Within GW (G0W0@r2SCAN), Na₂SSe (space group P6₃mc) (+1.6% biaxial strain in the (10-10) plane, other dimensions held) is found to have a calculated energy band gap of 2.7 eV.
CuFeO₂ (space group P6₃/mmc) (spins parallel) was studied in WC, where its calculated energy band gap equals 0.0 eV. As measured, CuFeO2 (R-3m) has an optical gap of 1.47 eV (at an unstated temperature).
Within HSE06+D3(BJ), S₂Si (space group I4/mcm) is found to have a calculated energy band gap of 3.9 eV.
Within revTPSS, MgPb₂Se₄Zn (space group Pmmm) is found to have a calculated energy band gap of 0.0 eV.